Calculated properties

Crystal & Space group & System & Functional & Theoretical E$_g$ [eV] & measured \\
\hline
MgGeO$_2$ & P4mm & at 1 GPa & rev-vdW-DF2 & 1.50 & - \\
MoSSe & P6$_3$mc & - & DFT-HSE06 & 1.20 & MoSSe (P3m1): band gap = 1.96 eV (film, 1 layer, 13 K, scanning tunnelling spectroscopy) \\
Cs4TiGeCl12 & R-3m & - & HSE03 & 3.39 & - \\
AgSbTe2 & R-3m & - & LDA (VWN) & 0.00 & AgSbTe2 (alloy, Fm-3m): optical gap = 0.38 eV (295 K, infrared diffuse reflectance onset) \\
SnO2 & P63/mmc & - & DFT-PBE & 1.40 & SnO2 (tetragonal, P42/mnm): band gap = 3.54 eV (300 K) \\
Sr2PtSeO6 & I4/m & - & HSE06@PBE & 1.18 & - \\
V$_3$Co$_2$NiSi$_3$ & P3m1 & +0.8% uniaxial strain parallel to [1$\bar{1}$00] & DFT-PBE & 0.00 & - \\
Hf6CoNi3Si6 & Cm & -1.5% biaxial strain in the (001) plane & PW91 & 0.00 & - \\
S & P3121 & - & HSE06@PBE & 2.76 & S (native sulfur, Fddd): band gap = 2.6 eV (approximate) \\
InAl2P3 & P3m1 & - & PW91 & 1.37 & - \\
TiHfCN & R3m & -1.5% uniaxial strain parallel to [0001] & DFT-PBE & 0.00 & - \\
ordered Cd$_{0.75}$Zn$_{0.25}$S & P$\bar{4}$3m & lattice parameters set to Cd$_3$ZnSe$_4$ values & TASK & 2.47 & - \\
SrCaTi$_2$O$_6$ & P4/mmm & - & DFT-r2SCAN & 2.29 & - \\
In4Se3S & - & sheet, +0.8% biaxial strain in its plane & HSE06@PBE & 2.12 & - \\
lead(II) zirconate & P4mm & +1.2% (100) biaxial strain & DFT-r2SCAN & 2.58 & - \\
Cu$_3$In$_2$AlO$_6$ & C2/m & - & DFT-PBEsol & 0.65 & - \\
CrTi$_2$HfN$_4$ & Pmmm & (001) in-plane biaxial strain of +2%, no out-of-plane cell relaxation & DFT-PBEsol & 0.00 & - \\
VAl$_3$O$_6$ & R3 & - & DFT (LDA) & 0.00 & - \\
MnFeTe$_2$ & P$\bar{3}$m1 & -0.5% (0001) biaxial strain & DFT-PBE & 0.00 & - \\
In3GaN4 & Pm & - & PBEsol0 & 1.70 & - \\
Tl3AsSe2S & Cm & +1.6% uniaxial strain along [001] & PBE0@PBE & 2.13 & - \\
MgCdZn2Se4 & Pm & - & HSE06@PBE & 2.11 & - \\
TiMoRu3Co3 & P-4m2 & - & DFT (LDA) & 0.00 & - \\
Al$_4$NAs$_3$ & R3m & - & DFT-PBEsol & 0.00 & - \\
ScAlN2 & P3m1 & +1.5% biaxial strain in the (0001) plane & DFT-r2SCAN & 3.68 & - \\
tantalum carbosulfide & - & sheet & PBE+SOC & 0.00 & - \\
Ru$_2$Ge & P6$_3$/mmc & at 4.5 GPa & r²SCAN+rVV10 & 0.00 & - \\
Si3C & P3m1 & +0.8% biaxial strain in the (0001) plane & DFT (LDA) & 0.00 & - \\
aluminium nitride & - & - & HSE06@PBE & 5.38 & band gap = 6.28 eV (hexagonal, 0 K) \\
rock salt barium monoselenide & Fm$\bar{3}$m & at 0.5 GPa & GW (G₀W₀@LDA) & 2.80 & BaSe (Fm-3m) at ambient pressure: band gap = 3.6 eV \\
ZrSi$_3$O$_8$ & P3m1 & - & revTPSS & 4.94 & - \\
Y2ScInN4 & R3m & - & DFT-r2SCAN & 1.24 & - \\